Calculated properties

## K2NiF4-type Ba$_{2}$PbO$_{4}$
GGA-PBEsol results
total (electronic + ionic) dielectric constant: 35.7

## strontium lead tin oxide SrPbSn$_{2}$O$_{6}$ [R3, no. 146], ε_[0001] = -0.8%, uniaxial
r²SCAN results
total (electronic + ionic) dielectric constant: 13.7

## Sr$_{2}$CaSnTe$_{3}$Se [Pm, no. 6]
GGA-PBEsol results
total (electronic + ionic) dielectric constant: 19.1

## GaAl$_{2}$P$_{2}$As [I$\bar{4}$m2, no. 119]
GGA-PBEsol results
total (electronic + ionic) dielectric constant: 11.7

## Rb2CaZnF6 [Fm-3m], on the lattice of Rb2CaCdF6
GGA-PBEsol results
total (electronic + ionic) dielectric constant: 15.9

## strontium scandium tantalum oxide Sr$_{2}$ScTaO$_{6}$ [I4/m, no. 87]
r²SCAN results
total (electronic + ionic) dielectric constant: 34.6

## YNbO4 [P2/c]
GGA-PBEsol results
total (electronic + ionic) dielectric constant: 17.3

## magnesium beryllium selenide Mg$_{7}$BeSe$_{8}$ [P3m1, no. 156]
GGA-PBEsol results
total (electronic + ionic) dielectric constant: 7.6

## B3 BeTe, strained +4.5% in shear between [110] and [001]
r²SCAN results
total (electronic + ionic) dielectric constant: 8.2

## Rb$_{2}$PdF$_{3}$I [Amm2, no. 38]
r²SCAN results
remark: doubtful
total (electronic + ionic) dielectric constant: 6.6

## NaBiSTe [R3m, no. 160]
GGA-PBEsol results
total (electronic + ionic) dielectric constant: 38.5

## AlInSi2O7 [C2]
GGA-PBEsol results
total (electronic + ionic) dielectric constant: 12.1

## Ga3AlP2As2 [Pmm2], at 1.5 GPa
r2SCAN+D3(BJ) results
total (electronic + ionic) dielectric constant: 11.3

## zirconium tin oxide ZrSnO$_{4}$ [P2$_{1}$2$_{1}$2$_{1}$, no. 19]
GGA-PBEsol results
total (electronic + ionic) dielectric constant: 20.3

## MgCd$_{3}$Te$_{3}$Se [Pm, no. 6]
GGA-PBEsol results
remark: doubtful
total (electronic + ionic) dielectric constant: 10.4

## AlGaP2 [Pmn21]
r2SCAN+D3(BJ) results
total (electronic + ionic) dielectric constant: 10.1

## InAl$_{3}$PAs$_{3}$ [Pmm2, no. 25], ε_[010] = -3%, uniaxial
GGA-PBEsol results
remark: doubtful
total (electronic + ionic) dielectric constant: 12.4

## ScSeO3Cl [P21/m]
r²SCAN results
total (electronic + ionic) dielectric constant: 10.1

## rhombohedral LaGaO$_{3}$ [R$\bar{3}$c, no. 167]
r2SCAN+D3(BJ) results
total (electronic + ionic) dielectric constant: 29.2
experiment: LaGaO3 (Pnma): static permittivity = 27 (by microwave measurement, on a polycrystal)

## lithium calcium iridium hydride LiCaIrH$_{6}$ [F$\bar{4}$3m, no. 216]
N12 results
total (electronic + ionic) dielectric constant: 10.9

## scandium aluminum oxide ScAlO$_{3}$ [P2$_{1}$/m, no. 11], (100) plane strained biaxially by +1.5%
r²SCAN results
total (electronic + ionic) dielectric constant: 10.1

## Mg2Cd3S5 [R-3m]
r²SCAN results
total (electronic + ionic) dielectric constant: 22.3

## Zn$_{2}$Si$_{2}$PAs$_{3}$ [C2, no. 5], (001) plane strained biaxially by +3%
GGA-PBEsol results
remark: doubtful
total (electronic + ionic) dielectric constant: 14.8

## cesium zinc silver selenide CsZnAgSe$_{2}$ [Cmme, no. 67]
N12 results
total (electronic + ionic) dielectric constant: 11.1

## lutetium chromium oxide Lu$_{2}$CrO$_{6}$ [I$\bar{4}$2m, no. 121], strained +3% in shear between [110] and [001]
r²SCAN results
total (electronic + ionic) dielectric constant: 12.3

## aluminum telluride Al$_{2}$Te$_{3}$ [Cc, no. 9], at 2 GPa
GGA-PBEsol results
remark: doubtful
total (electronic + ionic) dielectric constant: 11.9

## barium indium oxide Ba$_{3}$In$_{2}$O$_{6}$ [I4/mmm, no. 139], (110) plane strained biaxially by -1%
GGA-PBEsol results
total (electronic + ionic) dielectric constant: 27.4

## zinc titanium oxide Zn$_{6}$TiO$_{8}$ [Fm$\bar{3}$m, no. 225], ε_[111] = -1.5%, uniaxial
r²SCAN results
total (electronic + ionic) dielectric constant: 24.9

## ZnAl2Se4 [P-42m]
GGA-PBEsol results
total (electronic + ionic) dielectric constant: 9.4

## Cs$_{3}$KAu$_{2}$AsP [Pm, no. 6]
r²SCAN results
remark: doubtful
total (electronic + ionic) dielectric constant: 13.2

## Sr$_{2}$SeH$_{2}$ [I4/mmm, no. 139], keeping the Sr$_{2}$TeH$_{2}$ lattice
GGA-PBEsol results
total (electronic + ionic) dielectric constant: 21.3

## zinc selenide ZnSe [P3m1, no. 156], (0001) plane strained biaxially by +3%
r²SCAN results
total (electronic + ionic) dielectric constant: 10.0
experiment: unstrained ZnSe (phase not stated): static permittivity = 9.1 (single crystal, low frequency, cubic)